compound & symmetry & case & method & mean atomic volume [Å³/atom] & expt. \\
\hline
Ta3Nb3Te2 & R32 & 1 + 1 superlattice & r²SCAN & 18.3 & - \\
BaSrPb$_{2}$Br$_{2}$ & R3m, No. 160 & periodic 1/1 multilayer & GGA-PBEsol & 34.9 & - \\
MgMoN2 & P63/mmc & - & r²SCAN-L & 9.7 & volume = 9.68 Å³/atom (298 K, diffraction) \\
LuScSe$_{4}$ & P4mm, No. 99 & periodic 1/1 multilayer & PET-OMat-S (machine-learned potential) & 21.3 & - \\